First-principles data

| formula | space group | case | functional | remark | result | measured |
|---|---|---|---|---|---|---|
| ullmannite-type PdSbSe | - | - | r2SCAN, from the optical spectrum | - | ħω_p (Drude) 2.92 eV | - |
| Ca2TaMoO6 | P21/m | start: r²SCAN | spin-polarised G0W0@r2SCAN | - | energy separation from the CBM up to the lowest empty d state in one-shot GW on r2SCAN 0.00 eV | - |
| chalcopyrite BeSnAs2 | I-42d | bands: hse06, direction: fastest, kelvin: 600, field: 100, length: 50, height: 1.0 | ensemble Monte Carlo (on r2SCAN's valleys corrected by HSE06, with an input set by hand) | with an input chosen by hand, with couplings borrowed from higher states | peak electron drift velocity at 600 K 0.581 10⁷ cm/s; field E at which electron v_d reaches 90% of v_max at 600 K 49 kV/cm; electron drift velocity reduction from E_peak to 2E_peak (T = 600 K) 9 %; electron v_d at 100 kV/cm, 600 K 0.58 10⁷ cm/s; electron ⟨E⟩ at 100 kV/cm, 600 K 0.261 eV; transient electron drift velocity averaged over the initial 50 nm at 100 kV/cm and 600 K 0.74 10⁷ cm/s | - |
| SrSb2O(BO3)2 | P63/m | - | r2SCAN+rVV10 | - | enthalpy of formation -2.3 eV/atom | - |
| LiNi2O4 | Imma | - | r2SCAN+U | - | mean free path at which the normalized cumulative κ_ph reaches 0.5 at room temperature in r²SCAN+U BTE calculations 88.4 nm; four-phonon contribution to the total scattering of heat-carrying phonons at room temperature (r2SCAN+U) 2.02 % | - |
| tetragonal In1 Se4 Zn2 | I-4 | - | r2SCAN | - | ρ_ph(300 K) along the best-conducting direction (r2SCAN, SOC-corrected where applicable) 56.87 uOhm cm | - |
| Na3LaO3 | P-31m | - | HSE06 | - | total magnetic moment per atom 0.0 μ_B/atom | - |
| orthorhombic Ga2 Ge1 O5 | Pnnm | - | an optimally tuned hybrid (PBE-based) | - | tuned percentage of short-range HF exchange 27.0 %; ⟨r²⟩ − ⟨r⟩² of the Wannier function used for tuning 0.88 Å² | - |
| ScTeS | Cmcm | temperature: 300, mass of: S, mass: 127.6 | Boltzmann equation in r2SCAN+rVV10, with S's mass set to 127.6 | without scattering by electrons; metallic, and in good metals electrons carry most of the heat; the lattice part leaves out scattering by electrons, so may be too high | phonon thermal conductivity along the b axis at room temperature from r²SCAN Boltzmann transport calculations with the mass of one atomic species modified 2.35 W/mK; κ_ph ∥ c (300 K, phonon BTE, DFT-r2SCAN, modified mass for one element) 8.80 W/mK | - |
| tetragonal Ge1 O4 Ti1 | P-421m | - | r2SCAN | - | average volume per atom 10 Å3/atom | - |
| monoclinic Ge1 Mg2 N4 Si1 | Pc | - | r2SCAN, averaged at 300 K, over all directions | - | average hole effective mass 2.04 m0 | - |
| triclinic Cu2 S1 Se3 Si1 Zn1 | P1 | temperature: 300 | derived from AMSET without the carriers' screening of phonons (r2SCAN's bands fitted to HSE06's, with spin-orbit coupling), and from the phonons' Boltzmann equation (r2SCAN) | - | dimensionless figure of merit at 900 K, optimized over hole concentration, with the phonon thermal conductivity scaled from 300 K 0.92 | - |
| Cu2CdCl4 | P-42m | - | HSE06 | - | average volume per atom 25 Å3/atom | - |
| monoclinic Mn1 Rh1 Sb6 | C2/m | - | r2SCAN | - | ρ 7.08 g/cm³; E_hull (compound itself excluded from the hull) 39 meV/atom; atomisation energy per atom 3.23 eV/atom; total density of states (TDOS) at E_F 0.30 per eV per atom | - |
| PtTh3Te2 | C2/m | (10-1) surface | r2SCAN+rVV10 | - | surface formation energy 1.0 J/m2 | - |
| orthorhombic Ag2 O2 Pd1 | Immm | - | AMSET without the carriers' screening of phonons (r2SCAN's bands fitted to HSE06's, with spin-orbit coupling) | - | AMSET-calculated hole mobility μ_h at 600 K 9 cm2/V·s; AMSET-calculated p-type power factor maximized over carrier concentration at 600 K 11.7 μW/(cm K²); Seebeck coefficient calculated with AMSET at 600 K and a hole concentration of 10¹⁹ cm⁻³ 467 μV K⁻¹; maximum p-type thermoelectric figure of merit at 600 K (assumed κ_L) 0.53; AMSET-calculated p-type mobility at 600 K along the axis with the second-highest mobility 7 cm2/V·s; 1/τ_POP (holes, pure crystal, 600 K) 225.9 per ps | - |
| monoclinic Au1 F1 Hg1 Te1 | P21/m | (1 0 1)-oriented surface | r2SCAN | - | surface formation energy 0.2 J/m2 | - |
| tetragonal S3 Se1 Zn4 | I-42m | - | r2SCAN | - | ρ 4.46 g/cm³; E_hull (compound itself excluded from the hull) 6 meV/atom; atomisation energy per atom 3.10 eV/atom | - |
| monoclinic Ir1 Mn1 S4 | P21/c | - | r2SCAN | - | G 140 GPa; elastic modulus (E) 332 GPa | - |
| orthorhombic Ba1 In1 | Cmcm | - | r2SCAN+rVV10 | - | maximum magnetic moment on an individual atom 0.14 Bohr magnetons; spontaneous magnetization 0.00 T; absolute spin polarisation at the Fermi level 0.00 %; energy gain of the FM state over the most stable alternative spin configuration -36 meV per magnetic atom | - |
| SrPd2Bi2 | P21/m | - | r2SCAN | - | electrical resistivity due to phonon scattering at room temperature in the direction of highest conductivity, calculated with r²SCAN 33.10 uOhm cm; resistivity anisotropy ρ_max/ρ_min (r2SCAN) 2.17; ρ_ph(77 K) from Ziman's formula with r2SCAN 9.26 uOhm cm; temperature coefficient of resistivity (TCR) due to electron-phonon scattering at room temperature, calculated with r2SCAN 0.340 % per K; τ_Drude(300 K) 7.59 fs; r2SCAN plasma frequency 3.97 eV | - |
| hexagonal cadmium oxide (CdO) | P63/mmc | temperature: 300 | Boltzmann equation in PET-MAD, on a structure that the potential relaxed and DFT didn't | - | MLIP-BTE fraction of phonon thermal conductivity arising from intermode tunneling at room temperature 0.67 %; relative contribution of four-phonon processes to the scattering of heat-carrying modes at room temperature, from the Boltzmann transport equation with a machine-learned potential 10.4 %; Λ_50 at room temperature (phonon BTE, MLIP) 63.7 nm; MLIP lattice thermal conductivity in the a direction at room temperature from the phonon BTE 13.78 W/mK; κ_L along b at room temperature (BTE, MLIP) 13.78 W/mK; κ_ph ∥ c (300 K, BTE, ML potential) 24.82 W/mK | - |
| tetragonal Cd4 Te5 Zn1 | I-4 | temperature: 300 | r2SCAN | - | largest principal value of the r2SCAN BTE lattice thermal conductivity tensor at room temperature 4.64 W/mK; directionally averaged lattice thermal conductivity κ_l at room temperature for a monoisotopic composition (Peierls–Boltzmann equation, r2SCAN) 4.55 W/mK; 4-phonon to total scattering rate ratio for heat-carrying modes (phonon BTE, r2SCAN, 300 K) 21.1 %; Λ_50 at room temperature (phonon BTE, r2SCAN) 178.1 nm; lattice thermal conductivity along the a axis at room temperature from the Boltzmann transport equation with r2SCAN 4.64 W/mK; κ_lat,b (300 K, BTE, r2SCAN) 4.64 W/mK | - |
| orthorhombic S1 Zr2 | Pnnm | (3 1 0)-oriented surface | r2SCAN | - | surface formation energy 1.5 J/m2 | - |
| Sc2MoO6 | P42/mnm | - | G0W0 with the Bethe-Salpeter equation (from r2SCAN) | - | theoretical E_g^opt (G0W0+BSE) 2.70 eV; energy of the lowest-lying direct excitonic state at the G₀W₀+BSE level 2.70 eV; theoretical excitonic binding energy entering the optical bandgap 0.52 eV | - |
| wurtzite GaN | P63mc | - | r2SCAN, without spin-orbit coupling, over all directions | - | CBM effective mass 0.19 m0 | electron mass = 0.22 m_e (300 K, experimental literature value) |
| kyanite (Al2SiO5) | P-1 | - | r2SCAN | - | average volume per atom 9 Å3/atom | volume = 9.19 Å³/atom (diffraction) |
| tetragonal H4 V2 Zr1 | I41/a | - | r2SCAN | - | ρ 5.63 g/cm³; E_hull (compound itself excluded from the hull) 58 meV/atom; atomisation energy per atom 3.85 eV/atom; total density of states (TDOS) at E_F 0.46 per eV per atom | - |
| NdNiO2 | P4/mmm | (101) surface | r2SCAN | - | surface formation energy 1.2 J/m2 | - |
| Cs2AgSbBr6 double perovskite | Fm-3m | - | r2SCAN+rVV10 | - | enthalpy of formation -1.2 eV/atom | - |
| orthorhombic Co1 Pd2 Te2 | Ibam | - | r2SCAN+rVV10 | - | enthalpy of formation -0.2 eV/atom | - |
| hexagonal antiperovskite Ba3SbN | - | - | HSE06 | - | theoretical direct band gap 1.42 eV | - |